Calculated properties

compound & symmetry & functional & remark & formation energy from the elements [eV atom⁻¹] & expt. \\
\hline
tetragonal Yb-Pb compound YbPb & P4/mmm & HSE06 & doubtful: it includes the strain energy of another functional's geometry & -0.5 & formation enthalpy -130 kJ/mol (300 K, direct synthesis calorimetry) \\
orthorhombic mercury zinc selenide Hg₂Zn₃Se₅ & Imm2 & r2SCAN & - & -0.6 & - \\
trigonal Ba-Sr-Ca compound Ba₇Sr₄Ca & P-3m1 & LDA & doubtful: it includes the strain energy of another functional's geometry & 0.1 & - \\
monoclinic mercury zinc telluride Hg₃Zn₂Te₅ & C2 & SevenNet-l3i5 (machine-learned potential) & - & -0.3 & - \\